- Co1 Fe7 (I4/mmm, no. 139): vdW-DF2 total magnetic moment per atom 2.30 μ_B/atom
- Ba2InP2 (Cmc21): optB88-vdW (remark: doubtful: it includes the strain energy of another functional's geometry) enthalpy of formation -0.94 eV/atom
- Pt1 Rh1 Ti1 Zn1 (I-4m2, no. 119): HSEsol theoretical band gap 0.00 eV
- 21R-SiC (R3m), +4.5% shear strain between [1-100] and [11-20]: PET-MAD-S 1.6+D3(BJ) (machine-learned potential) strain energy 11.18 meV atom⁻¹, shearing stress (τ) 7.887 GPa
- C1 S2 (P-3m1, no. 164): rVV10 DOS near EF (about ±0.2 eV) 0.429 states/eV per atom, average Fermi velocity 6.402 10⁵ m/s, energy difference ΔE with respect to the Cmce phase 1212 meV atom⁻¹
- Al6 Co5 (Immm, no. 71): HSE06 hybrid DFT atomic volume 12.0 Å^3/atom
- CaAg6Sb2 (P4/mmm): HSE06 hybrid DFT theoretical band gap 0.00 eV
- Cl6 Lu1 Na3 (R3, no. 146): PET-OMat-S (machine-learned potential) K0 21 GPa
- Ga1 K1 Se2 (I-42d, no. 122): vdW-DF3-opt1 electron effective mass m* 0.26 m_0
- CoC4N2H4I2 (Cmmm): HISS largest local spin magnetic moment μ_spin 0.882 Bohr magnetons
- Co5 Mo1 Ta1 W1 (Cm, no. 8): HSE06 hybrid DFT enthalpy of formation 0.50 eV/atom
- Cr1 Cu1 Ga2 Ir2 Ti2 (P-4m2, no. 115): PBEsol+DMFT maximum dynamically screened moment of a d shell in the paramagnetic state 1.469 Bohr magnetons, largest instantaneous d-shell moment m_inst 2.393 Bohr magnetons, m*/m_band 2.162
- Ag2 As2 Au1 K3 (C2/m, no. 12): HSEsol theoretical band gap 1.47 eV
- In1 Pd2 Te1 (P-6m2, no. 187): MACE-MPA-0 (machine-learned potential) VRH shear modulus G 19.71 GPa, Young's modulus (Voigt–Reuss–Hill average) 54.44 GPa, C11 91.09 GPa, C12 73.86 GPa, C13 57.35 GPa, C33 128.4 GPa
- AgCrP2S6 (P2/c): HSE06 hybrid DFT (remark: not the ground state) theoretical band gap 2.07 eV [measured: optical gap = 1.32 eV (300 K, absorption onset from transmission and reflection)]
- Ca2TeF2 (P-3m1), -1.5% biaxial strain in the (11-20) plane, other dimensions held: vdW-DF2 (remark: doubtful) hole eff. mass (directional harmonic avg.) 0.695 m_0